| crystal | space group | system | theory | remark | result | expt. |
|---|---|---|---|---|---|---|
| Pb2TeS | P-4m2 | - | HSE06 | doubtful: the step to a band edge, which was taken from another method's bands, may not hold here | calculated smallest direct gap 1.005 eV | - |
| wurtzite GaN | P63mc | - | PBE0@PBE | - | calculated band gap 3.86 eV | band gap 3.45 eV (hexagonal) |
| inverse spinel MgGa₂O₄ | Imma | +2.25% [001] uniaxial strain | PBE | - | calculated smallest direct gap 2.575 eV | - |
| TiTaN | Cmmm | - | PBE | - | density of states within about 0.2 eV of the Fermi level 0.555 states/eV per atom | - |
| WCo₃ | Pmmm | ISPIN = 1 | PBE | doubtful: it includes the strain energy of another functional's geometry | energy relative to the ferromagnetic start 57.19 meV per Co atom | - |
| Pt₈GeSi₇ | Pm | -1.5% biaxial strain parallel to (100) | PBEsol | - | lattice constant a 5.699 Å; lattice constant b 7.130 Å; lattice constant c 5.845 Å; density 12.79 g/cm³; mean distance to the nearest neighbour 2.423 Å; shortest distance from Pt to its first shell of neighbours 2.408 Å | - |
| paratellurite (TeO₂) | - | +3% biaxial strain parallel to (100) | PBEsol | - | calculated smallest direct gap 2.951 eV | unstrained TeO2 (alpha-TeO2 (paratellurite), P41212): smallest direct gap 3.79 eV (powder, diffuse reflectance spectroscopy) |
| TiO₂ | P4₂/nmc | with the lattice vectors of HfO₂ | GW (G₀W₀@PBE) | - | calculated band gap 2.93 eV | unstrained TiO2 (anatase, I41/amd): band gap 3.3 eV |
| Mg₂Zn₃O₅ | R3m | -2.4% biaxial strain parallel to (0001) | rigid-ion Morse (force field) | - | volume 11.5 Å³ per atom | - |
| half-Heusler NbCoSb | F-43m | +2.4% biaxial strain in the (001) plane, other dimensions held | PET-OMAD-S (machine-learned potential) | - | lowest optical phonon at the zone centre (negative if imaginary) 164.4 cm⁻¹ | - |
| β′-AgMg | - | - | PET-OMat-S (machine-learned potential) | - | shear modulus (Hill average) 28.20 GPa; Young's modulus (Hill average) 73.50 GPa; elastic constant C11 79.41 GPa; elastic constant C12 53.61 GPa; elastic constant C44 47.26 GPa; Poisson's ratio (Hill average) 0.303 | C11 87.2 GPa (beta', single crystal, 77 K), C12 57.65 GPa (beta', single crystal, 200 K), C44 47.5 GPa (at 300 K, by ultrasonic pulse-echo, on a single crystal) |
| In4P3As | R-3m | -1.6% biaxial strain in the (10-10) plane | GFN1-xTB (tight binding) | - | energy relative to the unstrained cell 3.473 meV/atom; mean in-plane stress, positive in tension -1.821 GPa | - |
| rhombohedral In₂O₃ | - | +1% biaxial strain parallel to (0001) | PBE | without LO-TO splitting | highest zone-center phonon frequency 554 cm⁻¹ | In2O3 (R-3c): highest zone-centre phonon 590 cm⁻¹ (the highest Raman-active mode, of Eg symmetry, at room temperature, by Raman scattering, on a powder) |
| SrZrPt₄ | F4̄3m | -0.75% biaxial strain parallel to (110) | PBEsol | - | density 14.71 g/cm³; mean distance to the nearest neighbour 2.803 Å; shortest distance from Pt to its first shell of neighbours 2.656 Å; longest distance from Pt to its first shell of neighbours 2.704 Å; strain normal to the (110) plane 0.830 % | - |
| HfZrN₂ | C2/m | [100]–[010] shear strain: +3.6% | LDA (VWN) | - | density of states within about 0.2 eV of the Fermi level 0.250 states/eV per atom | - |
| PtNi3 | Cmmm | - | PBE | - | net magnetic moment 0.55 μB per atom | Ni0.75Pt0.25 (alloy): saturation moment per atom 0.44 μB |